r2SCAN+D3(BJ)-ATM run on zinc-blende BP, +2.25% (001) biaxial strain finished: theoretical direct gap E_g,dir = 3.229 eV; vs measured: BP (F-43m): smallest direct gap = 4.25 eV (film, photo- and electroreflectance)
mBJ run on Mg3ZnO4 (P3m1), +1.5% biaxial strain in the (11-20) plane finished: theoretical direct gap E_g,dir = 3.862 eV
PBE0@PBE run on rock-salt LiCl (Fm-3m, #225) finished: theoretical direct gap E_g,dir = 8.662 eV; vs measured: band gap = 9.33 eV
RPBE run on Ge3CO8 (C2) finished: theoretical direct gap E_g,dir = 3.551 eV